[HSE] rock-salt GaN: calculated band gap = 1.63 eV [measured: GaN (wurtzite, P63mc): band gap = 3.4 eV (optical)]
[HSE06@PBE] MgZn7Te8 (Pm), +2.4% uniaxial strain along [100]: calculated band gap = 2.12 eV
[PBEsol0] orthorhombic SnGeS2 (Pmn2_1) (remark: doubtful: the k-points may have missed a band edge, or a crossing of bands): calculated band gap = 1.84 eV
[LDA+SOC] GeSe2, sheet: calculated band gap = 0.00 eV
[r²SCAN] LaHO2 (P21/m), -4.5% biaxial strain in the (001) plane: calculated band gap = 4.50 eV
[GGA-PBEsol] orthorhombic MnLaSi2 (Cmcm): calculated band gap = 0.00 eV
[GW (G0W0@PBEsol)] monoclinic HfO2 (P21/c): calculated band gap = 5.65 eV [measured: band gap = 5.8 eV (monoclinic)]
[r²SCAN+SOC] orthorhombic HgZn3STe3 (Pmm2): calculated band gap = 0.82 eV
[r²SCAN] orthorhombic GaB2N2P (Imm2): calculated band gap = 0.00 eV
[PBE+D3(BJ)] HfZrSe2Te2 (Pm), -2% uniaxial strain along [010]: calculated band gap = 0.00 eV
[GGA-PBEsol] hexagonal PbPtMg2 (P6_3/mmc), at 1 GPa: calculated band gap = 0.00 eV
[HSE06@PBE] MoSe2, 2D slab, on the lattice of MoS2: calculated band gap = 1.82 eV
[GGA-PBE] zinc-blende HgSe (F-43m), +4.5% biaxial strain in the (001) plane, other dimensions held: calculated band gap = 0.00 eV [measured: unstrained HgSe (F-43m): band gap = 0.0 eV (zero-gap material)]
[HSE] orthorhombic ZrHfSrBaO6 (Pmmm): calculated band gap = 4.90 eV
[GGA-PBE] tetragonal NiCeLaO4 (I4mm), +3% biaxial strain in the (001) plane: calculated band gap = 0.00 eV
[LDA] AlVGe2 (R3m), at 5 GPa: calculated band gap = 0.00 eV